## Ti2Nb5Mo in I4/mmm, (100) surface, 9.1 Å film
r2SCAN+D3(BJ)-ATM results
D(E) averaged from about 0.2 eV below to about 0.2 eV above E_F: 1.355 states/eV per atom

## TiTa₃W₂N₆ in P3m1, No. 156, neutral W-site vacancy (site 1 of 2), relative to the pure elements, supercell of 48 atoms
r2SCAN+rVV10 results
remark: doubtful: it includes the strain energy of another functional's geometry
defect formation enthalpy ΔH_f: -1.72 eV

## SnPt₃S₄Se₄ in Cm, No. 8
TASK results
orientationally averaged effective hole mass (harmonic average): 0.487 m₀

## Ge₇Si₅ in Pm, No. 6
HSE06 results
a-axis lattice constant: 6.821 Å
unit cell dimension b: 3.944 Å
lattice constant c: 9.652 Å

## Y₃PtZn₃Si₂ in P6̄2m, No. 189
PBEsol results
remark: without LO-TO splitting
ω_max(Γ): 314 cm^-1

## Ca2ScAg3 in P4/mmm, In substituting for Ag (14-fold site), 1 in 12
PET-OMat-S (machine-learned potential) results
ΔE_sub: -0.14 eV

## Ca₂Ir₃RhP₄ in C222, No. 21, Te substitutional on P (site 1 of 3), 1 out of 12
r2SCAN results
ΔE_sub: 2.71 eV

## NbCr in Pm3̄m, No. 221
rVV10 results
elastic stiffness c44: 41.40 GPa
Poisson's ratio (Voigt–Reuss–Hill average): 0.364
longitudinal acoustic velocity (polycrystalline average): 5.990 km/s
polycrystalline shear wave velocity: 2.770 km/s
Debye temperature derived from elastic moduli: 375.7 K

## Zr₂CuTe₄ in Fd3̄m, No. 227, neutral antisite Zr on the Cu sublattice, 28-atom supercell
r2SCAN+SOC results
D(E) averaged from about 0.4 eV below to about 0.4 eV above E_F: 0.643 states/eV per atom

## CaIr₂B₂ in Fddd, No. 70
PBEsol results
volume per atom: 14.5 Å³/atom
expt.: volume 14.59 Å³/atom (diffraction)

## SrPb₂Te₃ in C2/m, No. 12
r2SCAN results
volume per atom: 36.0 Å³/atom

## Fe3Pd13 in Amm2
r2SCAN results
D(E) averaged from about 0.4 eV below to about 0.4 eV above E_F: 0.729 states/eV per atom
spin polarization near the Fermi level: -47.94 %
highest spin magnetic moment among all atomic sites: 3.580 Bohr magnetons

## Ti₃CuZn₂ in P4/mmm, No. 123
optB88-vdW results
D(E) averaged from about 0.4 eV below to about 0.4 eV above E_F: 1.152 states/eV per atom

## Y2ScGe2 in P4/mbm, (100) surface, 7.3 Å film
r2SCAN+SOC results
WF: 3.08 eV

## (110) RuNi₃Al₄ surface in P4/mmm, No. 123, film thickness 6.2 Å
r2SCAN results
specific surface energy: 1.88 J/m²

## Al₇P₄As₂Sb in R3m, No. 160, neutral P-site vacancy (site 3 of 4), relative to the pure elements, supercell of 56 atoms
r2SCAN+D4 results
defect formation enthalpy ΔH_f: 4.39 eV

## LiLa₂FeO₆ in R3̄, No. 148, Ru substitutional on Fe, 1 out of 4
r2SCAN results
remark: not the ground state
net spin magnetic moment per cell: 12 Bohr magnetons
highest spin magnetic moment among all atomic sites: 2.471 Bohr magnetons

## Ti2NiB2 in P4/mbm
BEEF-vdW results
D(E) averaged from about 0.4 eV below to about 0.4 eV above E_F: 0.622 states/eV per atom

## SnGeTe₃ in P3̄1m, No. 162
HSE06 results
D(E) averaged from about 0.4 eV below to about 0.4 eV above E_F: 0.291 states/eV per atom

## MnP-type PtSi
rVV10 results
D(E) averaged from about 0.4 eV below to about 0.4 eV above E_F: 0.257 states/eV per atom

## In8Sn3 in C2/m, (100) surface, 10.2 Å film
HSE12 results
remark: doubtful: it includes the strain energy of another functional's geometry
specific surface energy: 0.38 J/m²

## In₅P₂As₂Sb in Cm, No. 8, neutral antisite Sb on the In sublattice (next to 3 P and 1 Sb), 30-atom supercell
r2SCAN results
mean outward displacement of first-shell atoms from the defect site: 0.102 Å
maximum change in position of a host atom: 0.214 Å

## NiCu5Al2 in P4/mmm, neutral Cu-on-Al antisite (next to 8 Cu and 4 Ni), 32-atom cell, from the pure elements
WC results
remark: doubtful: it includes the strain energy of another functional's geometry
defect formation enthalpy ΔH_f: 1.29 eV

## Ti4Mo2Si5 in C2/c, C substituting for Si (next to 4 Mo, 2 Si and 4 Ti), 1 in 20
r2SCAN+SOC results
D(E) averaged from about 0.4 eV below to about 0.4 eV above E_F: 0.465 states/eV per atom

## BaMnWO₆ in P312, No. 149, neutral interstitial Ba, 27-atom supercell
PBEsol+DMFT results
largest persistent d-electron local moment in the paramagnet: 4.781 Bohr magnetons
instantaneous d-shell moment (maximum over sites): 4.803 Bohr magnetons

## (100) CsRbH₂Cl₄ surface in I422, No. 97, film thickness 3.6 Å
LDA results
electron affinity (EA): 1.93 eV

## TaMo₄Se₁₀ in P1, No. 1, nanosheet, 1 layer thick
rev-vdW-DF2 results
WF: 5.55 eV

## MgSc₂Pd₃ in P4/mmm, No. 123, neutral Pd-site vacancy (next to 6 Pd and 8 Sc), relative to the pure elements, supercell of 24 atoms
r2SCAN results
defect formation enthalpy ΔH_f: 2.22 eV

## (100) AgSbS surface in Pnma, No. 62, film thickness 6.2 Å
LDA results
ionization potential (IP): 4.93 eV

## Pt₂STe₃ in C2/m, No. 12, nanosheet, 1 layer thick
r2SCAN+D3(BJ)-ATM+SOC results
remark: doubtful: it includes the strain energy of another functional's geometry
E_f: -0.31 eV atom⁻¹

## Na₂ZnGe₂Se₆ in Fmmm, No. 69, Li substitutional on Zn, 1 out of 4
PBEsol results
computed max. energy gap near E_F: 1.202 eV
computed E_gap (HOMO-LUMO): 0.000 eV
expt.: undoped Na2ZnGe2Se6 (tetragonal): band gap 2.36 eV

## (112̄0) CoPd surface in P6̄m2, No. 187, film thickness 4.0 Å
HSE12s results
remark: doubtful: it includes the strain energy of another functional's geometry
specific surface energy: 1.33 J/m²